Computed values

HfNb$_{2}$Mo in Immm, no. 71 / r²SCAN-L / average volume per atom: 18.3 Å³ per atom
Pd$_{2}$Ge in P4/nmm, no. 129 / PET-MAD-S 1.6 (machine-learned potential) / average volume per atom: 15.5 Å³ per atom
ordered Ba$_{0.25}$Sr$_{0.75}$O in Pm$\bar{3}$m, no. 221 / PBEsol / average volume per atom: 17.9 Å³ per atom
Ag2HgSiS3Te in Cm / r²SCAN / average volume per atom: 24.3 Å³ per atom
BaAsO3 in Fm-3m / vdW-DF2 / average volume per atom: 14.7 Å³ per atom
ordered MgSn$_{0.5}$Ge$_{0.5}$O$_{3}$ in C2/m, no. 12 / HSE06 / average volume per atom: 10.0 Å³ per atom
CoZr$_{4}$N$_{5}$ in I4/m, no. 87, spins alternating (101) planes / r²SCAN / average volume per atom: 11.7 Å³ per atom
MgSc5Ni3Ag3 in Imm2 / PBEsol / average volume per atom: 17.1 Å³ per atom
alpha-MoB2 in P6/mmm, +3% biaxial strain in the (11-20) plane / PET-MAD-S 1.6 (machine-learned potential) / average volume per atom: 9.2 Å³ per atom; vs experiment: unstrained MoB2 (P6/mmm): volume 8.14 Å³/atom (diffraction)
Sc$_{5}$Sb$_{4}$S in I4/m, no. 87 / WC / average volume per atom: 23.2 Å³ per atom
antiperovskite Lu$_{3}$AlC / PBEsol / average volume per atom: 20.6 Å³ per atom
CdHgZn$_{4}$Te$_{6}$ in P3m1, no. 156 / Stillinger-Weber (force field) / average volume per atom: 30.1 Å³ per atom
Ti$_{4}$PdCu in I422, no. 97 / vdW-DF2 / average volume per atom: 17.1 Å³ per atom
Ir$_{4}$Al$_{5}$Ge in Cmmm, no. 65 / PET-OMAD-S (machine-learned potential) / average volume per atom: 14.1 Å³ per atom
Na$_{3}$Ba$_{3}$Sb$_{2}$Bi in P$\bar{6}$2m, no. 189, at 3 GPa / r²SCAN / average volume per atom: 32.8 Å³ per atom
Pt$_{5}$Ni$_{3}$ in Cmmm, no. 65, spins alternating (100) planes / PBEsol / average volume per atom: 13.4 Å³ per atom
B2 nickel monoaluminide in Pm$\bar{3}$m, no. 221 / PET-OMat-S (machine-learned potential) / average volume per atom: 12.0 Å³ per atom; vs experiment: volume 11.96 Å³/atom (diffraction)
C$_{18}$H$_{18}$Br$_{2}$N$_{2}$O$_{2}$ in P$\bar{1}$, no. 2 / r²SCAN+D3(BJ)-ATM / average volume per atom: 10.1 Å³ per atom; vs experiment: volume 10.70 Å³/atom (296 K, diffraction)
Ti$_{2}$W$_{3}$Ni in C2, no. 5 / HSE06 / average volume per atom: 15.4 Å³ per atom
VMo$_{2}$Si$_{3}$C$_{6}$ in P3m1, no. 156, +2% uniaxial strain along [1-100] / PBEsol / average volume per atom: 11.3 Å³ per atom
BaNiO3 in P63mc / PET-MAD-S 1.6 (machine-learned potential) (remark: doubtful) / average volume per atom: 13.2 Å³ per atom; vs experiment: volume 13.20 Å³/atom (diffraction)
MnFe$_{5}$Pd$_{2}$ in Pmmm, no. 47, -1% biaxial strain in the (001) plane / SevenNet-0 (machine-learned potential) (remark: doubtful: it relaxed to a cell whose proportions differ from the given one's by over 8%) / average volume per atom: 12.8 Å³ per atom
ordered AgCdIn$_{0.5}$Ga$_{0.5}$ in Pm, no. 6, +2.4% biaxial strain in the (001) plane / r²SCAN+D3(BJ)-ATM / average volume per atom: 20.1 Å³ per atom
NiAgPd$_{2}$In$_{2}$ in P3m1, no. 156 / BLYP / average volume per atom: 18.0 Å³ per atom
FeGa2Al6 in P-62m / PET-OMat-S (machine-learned potential) / average volume per atom: 15.9 Å³ per atom
Cu2Ni3Sn2 in C2/m, +0.75% biaxial strain in the (001) plane / PBEsol / average volume per atom: 15.5 Å³ per atom
AgZn2InSe4 in Pm / PET-OMat-S (machine-learned potential) / average volume per atom: 26.3 Å³ per atom
Sr$_{2}$FeMoS$_{6}$ in Fm$\bar{3}$m, no. 225 / PBEsol / average volume per atom: 20.2 Å³ per atom
chromium metal in Fm$\bar{3}$m, no. 225 / LDA / average volume per atom: 11.2 Å³ per atom; vs experiment: volume 12.46 Å³/atom (diffraction)
C6H16I2N2Pd in C2/c, at 4 GPa / rVV10 (remark: doubtful: the cell isn't fully relaxed) / average volume per atom: 9.2 Å³ per atom; vs experiment: C6H16I2N2Pd (C2/c) at ambient pressure: volume 10.84 Å³/atom (100 K, diffraction)
Ti$_{2}$Pd$_{2}$GaSb in Ama2, no. 40, at 2.5 GPa / MACE-MPA-0 (machine-learned potential) / average volume per atom: 18.3 Å³ per atom
Ca$_{3}$LaRh$_{4}$Sn$_{8}$ in Cm, no. 8 / HSE06 / average volume per atom: 22.3 Å³ per atom